DFT results

1. Hf2S2SeTe (Pm), sheet, 1 layer: DFT (r2SCAN) electron affinity 5.04 eV
2. LiAgCl2 (I-42d), neutral Li-on-Ag antisite, 32-atom cell: DFT-PBEsol calculated largest Eg near the Fermi energy 2.659 eV, calculated energy of the lowest unoccupied state relative to the highest occupied state 2.659 eV
3. monoclinic ordered Zr0.5Ti2.5Pt2Ni (Pm): MACE-MPA-0 (machine-learned potential) (remark: doubtful: the cell and its end members may not have kept one structure) energy of mixing ΔE_mix (reference states: Ti3Pt2Ni and Zr3Pt2Ni, both in space group P21/m) 9.19 meV/atom
4. orthorhombic RuAgO3 (Pmmm), neutral V_{Ag} defect, 30-site supercell: hybrid DFT (HSE06) electronic DOS in a window of about ±0.4 eV centered on the Fermi energy 0.262 states/eV per atom
5. TlInF3 (C2/m): DFT (LDA) CBM effective mass 0.48 m_e
6. Ti3In3Al2 (P-62m), (10-10) surface, 6.4 Å film: AM05 electronic DOS in a window of about ±0.2 eV centered on the Fermi energy 0.925 states/eV per atom
7. β-InSe (P63/mmc): hybrid DFT (HSE06) calculated largest Eg near the Fermi energy 1.252 eV, calculated energy of the lowest unoccupied state relative to the highest occupied state 1.252 eV [experiment: band gap 1.34 eV (single crystal, 17 K, optical absorption edge)]
8. monoclinic Hf2SnS4Se2 (Cm): WC calculated Eg 0.68 eV
9. rhombohedral ordered In0.4Al0.6P0.6Sb0.4(11-20) surface (R3m), 4.2 Å slab: DFT-PBEsol electron affinity 3.80 eV
10. orthorhombic Pt4Pd3(100) surface (Immm), 4.1 Å slab: DFT (r2SCAN) surface energy per unit area 2.08 J/m2
11. orthorhombic ordered Rb2Al1.5In0.5Ga (Imm2): hybrid DFT (HSE06) energy of mixing ΔE_mix (reference states: Rb4Al5In and Rb4InGa5, both in space group Imm2) -19.27 meV/atom
12. Mn4CrSe8 (R-3m), neutral Se interstitial, 26-atom cell: BEEF-vdW electronic DOS in a window of about ±0.4 eV centered on the Fermi energy 0.601 states/eV per atom, spin polarization ratio near the Fermi energy -18.82 %, M_tot per cell 33.34 μ_B, largest atomic spin magnetic moment 3.928 μ_B
13. monoclinic InGaS2Se (Cm): r²SCAN+SOC (remark: doubtful: it includes the strain energy of another functional's geometry) formation enthalpy -0.74 eV per atom
14. monoclinic AuRhGeSeS3 (C2/m): DFT (r2SCAN) formation enthalpy -0.39 eV per atom
15. hexagonal CaNiCu4 (P-6m2): hybrid DFT (HSE06) formation enthalpy -0.09 eV per atom
16. Tl2Se5, (010) slab, ~12 Å thick, outermost Se replaced by S: HISS+SOC electron affinity 4.37 eV
17. tetragonal LaYBi(100) surface (I4/mmm), 8.9 Å slab: SevenNet-0 (machine-learned potential) surface energy per unit area 0.50 J/m2
18. tetragonal LaCuZnGa2 (I-4m2), neutral Cu_{Ga} defect, 25-site supercell: DFT (r2SCAN) electronic DOS in a window of about ±0.4 eV centered on the Fermi energy 0.470 states/eV per atom
19. BaLa2S4 (I-42d), Sr substituting for Ba, 1 in 4: hybrid DFT (HSE06) calculated largest Eg near the Fermi energy 3.058 eV, calculated energy of the lowest unoccupied state relative to the highest occupied state 3.058 eV
20. trigonal TlCdSbCl6(11-20) surface (P312), 13.7 Å slab: DFT (r2SCAN) electron affinity 3.28 eV
21. monoclinic Ag3TeS3 (P21/m): PET-OMat-S (machine-learned potential) compression modulus 29 GPa
22. cubic Ra2TlTaO6 (Fm-3m), Zn_{Tl} defect, 1 out of 4: r²SCAN+D3(BJ)-ATM M_tot per cell 1 μ_B, largest atomic spin magnetic moment 0.103 μ_B
23. Pt4Ni5 (I4/mmm), (100) surface, 11.7 Å film: DFT (r2SCAN) calculated Eg 0.00 eV
24. monoclinic LaAlTa2O8 (Cm), neutral V_{O} defect (site 4 of 8), 48-atom simulation cell, with respect to the elemental phases: hybrid DFT (HSE06) formation energy 6.81 eV